Task: estimate the GGA-PBEsol result for lithium superoxide (LiO2) [Pnnm].
Answer: mean density of states in a window of roughly ±0.2 eV centred on E_F 0.571 states/eV per atom

Q: What does GGA-PBEsol give for C11b NbSi2 [I4/mmm]?
A: The mean density of states in a window of roughly ±0.2 eV centred on E_F is 0.312 states/eV per atom, the average Fermi velocity is 6.777 10⁵ m/s, the G_VRH is 138.1 GPa, the Hill-averaged Young's modulus is 330.6 GPa, the ΔE relative to P6422 is 107.2 meV/atom and the ν_H is 0.197.
In the lab, NbSi2 (P6222) shows a shear modulus of 153.2 GPa (single crystal, resonant ultrasound spectroscopy), a Young's modulus of 362 GPa and a Poisson's ratio of 0.18 (295 K, resonant ultrasound).

Task: estimate the optB88-vdW result for ScTa5 [Cm] (at a pressure of 1 GPa).
Answer: mean density of states in a window of roughly ±0.2 eV centred on E_F 1.118 states/eV per atom

Q: What does r²SCAN give for HfRuGa2 [Cmcm] (same cell size and shape as HfCoGa2)?
A: The mean density of states in a window of roughly ±0.2 eV centred on E_F is 0.675 states/eV per atom.

Q: What does LDA give for Fe5Pb [P-3m1] (FM)?
A: The mean density of states in a window of roughly ±0.2 eV centred on E_F is 0.711 states/eV per atom, the spin polarisation near the Fermi level is -22.48 % and the largest atomic spin magnetic moment is 2.448 Bohr magnetons.

Task: estimate the GGA-PBEsol result for FePd4Co4 [C2/m].
Answer: mean density of states in a window of roughly ±0.2 eV centred on E_F 0.873 states/eV per atom, spin polarisation near the Fermi level -69.73 % and largest atomic spin magnetic moment 3.059 Bohr magnetons

Task: estimate the GGA-PBEsol result for K2BaIrO5 [Immm] ((001) in-plane biaxial strain of +1%, no out-of-plane cell relaxation).
Answer: mean density of states in a window of roughly ±0.2 eV centred on E_F 0.752 states/eV per atom, energy difference ΔE with respect to the unstrained lattice 2.011 meV/atom and direction-averaged in-plane stress σ_ip (positive for tension) 2.298 GPa

Task: estimate the HSE12s result for PdCo2PtGe2 [P3m1].
Answer: mean density of states in a window of roughly ±0.2 eV centred on E_F 0.435 states/eV per atom

Task: estimate the LDA+SOC result for manganous sulfide (MnS) [P6_3mc] (remark: not the ground state).
Answer: mean density of states in a window of roughly ±0.2 eV centred on E_F 0.503 states/eV per atom, largest atomic spin magnetic moment 4.292 Bohr magnetons and maximum absolute local orbital moment 0.005 Bohr magnetons
Measurements on MnS (P63mc) find an ordered moment of 5 μB (wurtzite, for Mn).

Task: estimate the LDA result for Ti2WHf3 [P4/mmm].
Answer: mean density of states in a window of roughly ±0.2 eV centred on E_F 1.903 states/eV per atom

Q: What does r²SCAN give for Cr3Co [Cmcm] (remark: doubtful)?
A: The mean density of states in a window of roughly ±0.2 eV centred on E_F is 0.588 states/eV per atom, the spin polarisation near the Fermi level is 71.82 % and the largest atomic spin magnetic moment is 2.040 Bohr magnetons.

Task: estimate the BLYP result for Au2AsSe [R-3m].
Answer: mean density of states in a window of roughly ±0.2 eV centred on E_F 0.461 states/eV per atom and average Fermi velocity 8.116 10⁵ m/s

Task: estimate the r²SCAN result for PdInF6 [P-1] (-1.2% [100] uniaxial strain) (remark: doubtful: the average over energy may be far from the value at the Fermi level itself, and can even change the other way).
Answer: mean density of states in a window of roughly ±0.2 eV centred on E_F 0.592 states/eV per atom

Task: estimate the HISS result for TiPdNi2Ge2 [P4mm].
Answer: mean density of states in a window of roughly ±0.2 eV centred on E_F 0.245 states/eV per atom, spin polarisation near the Fermi level 32.37 % and largest atomic spin magnetic moment 1.063 Bohr magnetons

Q: What does r²SCAN give for LaCoSn6 [P4/mmm]?
A: The mean density of states in a window of roughly ±0.2 eV centred on E_F is 0.876 states/eV per atom.

Task: estimate the TM result for IrCo5Ni4 [P3m1].
Answer: mean density of states in a window of roughly ±0.2 eV centred on E_F 1.036 states/eV per atom, spin polarisation near the Fermi level -52.57 % and largest atomic spin magnetic moment 1.838 Bohr magnetons

Q: What does BEEF-vdW give for TaAgZn6 [P4/mmm]?
A: The mean density of states in a window of roughly ±0.2 eV centred on E_F is 0.413 states/eV per atom.

Q: What does BLYP give for AlBSb2 [R3m] (+2.25% biaxial strain in the (10-10) plane)?
A: The mean density of states in a window of roughly ±0.2 eV centred on E_F is 0.025 states/eV per atom.

Task: estimate the mBEEF result for InGaP2 [Cmmm].
Answer: mean density of states in a window of roughly ±0.2 eV centred on E_F 0.353 states/eV per atom

Task: estimate the LDA result for ZrW3 [Immm].
Answer: mean density of states in a window of roughly ±0.2 eV centred on E_F 0.657 states/eV per atom and average Fermi velocity 5.307 10⁵ m/s

Q: What does LDA give for ordered Hf0.2Zr0.8N [I4/mmm] ((001) in-plane biaxial strain of +2.4%, no out-of-plane cell relaxation)?
A: The mean density of states in a window of roughly ±0.2 eV centred on E_F is 0.332 states/eV per atom, the energy difference ΔE with respect to the unstrained lattice is 27.82 meV/atom and the direction-averaged in-plane stress σ_ip (positive for tension) is 14.85 GPa.

Task: estimate the vdW-DF-cx result for TiNbN [P4/nmm].
Answer: mean density of states in a window of roughly ±0.2 eV centred on E_F 0.522 states/eV per atom

Task: estimate the M06-SX result for Cr2NbWN4 [P3m1] (biaxially strained by +1.6% in the (0001) plane).
Answer: mean density of states in a window of roughly ±0.2 eV centred on E_F 0.181 states/eV per atom

Q: What does LDA give for SrLaRu2Ge2 [P4mm] (sheared by +2.25% between the [100] and [001] axes)?
A: The mean density of states in a window of roughly ±0.2 eV centred on E_F is 0.730 states/eV per atom, the energy difference ΔE with respect to the unstrained lattice is 0.787 meV/atom and the shear stress is 0.523 GPa.

Task: estimate the BLYP result for MoNi5 [Cmmm].
Answer: mean density of states in a window of roughly ±0.2 eV centred on E_F 0.887 states/eV per atom

Task: estimate the BEEF-vdW result for ZrTa3 [Fm-3m].
Answer: mean density of states in a window of roughly ±0.2 eV centred on E_F 1.611 states/eV per atom and average Fermi velocity 4.506 10⁵ m/s

Task: estimate the N12 result for CaMg3La2Pt4 [C222].
Answer: mean density of states in a window of roughly ±0.2 eV centred on E_F 0.526 states/eV per atom

Q: What does WC give for RuPdNi2B2 [Fmm2] (-2.4% biaxial strain in the (010) plane) (remark: doubtful: the average over energy may be far from the value at the Fermi level itself, and can even change the other way)?
A: The mean density of states in a window of roughly ±0.2 eV centred on E_F is 0.435 states/eV per atom.

Task: estimate the r²SCAN+SOC result for Ta2In2C [R-3m].
Answer: mean density of states in a window of roughly ±0.2 eV centred on E_F 0.372 states/eV per atom

Q: What does GGA-PBEsol give for Ag2MnGeSe4 [I-42m]?
A: The mean density of states in a window of roughly ±0.2 eV centred on E_F is 0.157 states/eV per atom, the spin polarisation near the Fermi level is 33.67 %, the G_VRH is 13.99 GPa, the Hill-averaged Young's modulus is 38.79 GPa, the elastic stiffness coefficient c11 is 65.81 GPa and the elastic stiffness coefficient c12 is 51.60 GPa.

Q: What does rSCAN give for MgTaRuAu [F-43m]?
A: The mean density of states in a window of roughly ±0.2 eV centred on E_F is 0.732 states/eV per atom and the average Fermi velocity is 3.786 10⁵ m/s.

Task: estimate the r²SCAN-L result for Pt2Co7Ni [P3m1] (at a pressure of 20 GPa).
Answer: mean density of states in a window of roughly ±0.2 eV centred on E_F 0.689 states/eV per atom, spin polarisation near the Fermi level -57.46 % and largest atomic spin magnetic moment 1.770 Bohr magnetons